Formula & Symmetry & Case & Theory & Computed energy gap [eV] & measured \\
\hline
Ba$_2$WO$_5$ & Pnma & ε_[100] = +1.2%, uniaxial & HSE & 4.30 & unstrained Ba2WO5 (Pnma): band gap 3.9 eV (powder, UV-vis diffuse reflectance) \\